Computed values

HSE run on NbAlN2 (P3m1) finished: volume = 11.9 Å³/atom
DFT-LDA run on InAl2PAs2 (I-4m2) finished: volume = 23.0 Å³/atom
MACE-MPA-0 (machine-learned potential) run on fluorite ceric oxide finished: volume = 13.6 Å³/atom; vs expt.: volume = 13.19 Å³/atom (295 K, diffraction)
r2SCAN+D3(BJ) run on bismuth selenide chloride (R3m) finished: volume = 30.0 Å³/atom
PBEsol+D3 run on Ga2SiSe (I-42d), biaxially strained by -1% in the (100) plane finished: volume = 22.8 Å³/atom
GGA-PBEsol run on Hf3C2N (I4/mmm) finished: volume = 12.0 Å³/atom
GGA-PBEsol run on Ca2MoO5 (C2), at 6 GPa finished: volume = 13.8 Å³/atom
vdW-DF-cx run on HfNb3 (Fm-3m) finished: volume = 18.4 Å³/atom
r²SCAN run on In4AlP3As2 (R3m) finished: volume = 25.7 Å³/atom
PBE0-1/3 run on AgCuCdGeS4 (I-4) finished: volume = 21.4 Å³/atom
r2SCAN+rVV10 run on Fe2Co (I4/mmm), at 8 GPa finished: volume = 11.0 Å³/atom
r²SCAN run on BeZn3STe3 (R3m) finished: volume = 24.6 Å³/atom
r2SCAN+D3(BJ) run on ZrTi2S3Se3 (P3m1) finished: volume = 21.6 Å³/atom
r2SCAN+SOC run on In4GaAs5 (I-4) finished: volume = 27.2 Å³/atom
HSE run on In2Al2NSb3 (Pmm2) finished: volume = 25.7 Å³/atom
rMS-RPBEl run on FeMn3B2 (Fmm2), +2% biaxial strain in the (001) plane finished: volume = 8.7 Å³/atom
r²SCAN run on Na2H4O2BrI (Pmm2) finished: volume = 17.4 Å³/atom
GGA-PBEsol run on Ba2LaTaO6 (C2/m) finished: volume = 15.8 Å³/atom
HSE run on Hf5FeS6 (P-31m) (remark: not the ground state) finished: volume = 16.7 Å³/atom
PET-OMat-S (machine-learned potential) run on CrB-type yttrium monosilicide finished: volume = 21.7 Å³/atom
r2SCAN+SOC run on SrAuSb (Amm2) finished: volume = 28.5 Å³/atom; vs expt.: SrAuSb (P63/mmc): volume = 27.40 Å³/atom (diffraction)
MACE-MPA-0 (machine-learned potential) run on CaCu2Se2 (P-3m1) finished: volume = 20.0 Å³/atom
r²SCAN run on Rb7LiO4 (P-43m) finished: volume = 24.0 Å³/atom
r²SCAN run on marcasite iron ditelluride finished: volume = 21.1 Å³/atom; vs expt.: volume = 21.44 Å³/atom (diffraction)
OFR2 run on Ti7Ir (Pm-3) finished: volume = 16.1 Å³/atom
N12 run on RbZnAs (P4/nmm) finished: volume = 26.3 Å³/atom
GGA-PBEsol run on Ga3AlNAs3 (Amm2) finished: volume = 19.6 Å³/atom
r²SCAN run on MnGaSn (I4mm), biaxially strained by +1.5% in the (001) plane finished: volume = 18.8 Å³/atom
HSE run on CsPSO2 (Immm) finished: volume = 26.9 Å³/atom; vs expt.: CsPSO2 (P21/c): volume = 23.69 Å³/atom (diffraction)
DFT-LDA run on V2TaIr (P4_2/mmc) finished: volume = 14.3 Å³/atom
HSE run on LaNiO4 (P-1), [001] axis strained uniaxially by +1% finished: volume = 12.9 Å³/atom
OFR2 run on HfPtCu2 (P4/mmm) finished: volume = 14.8 Å³/atom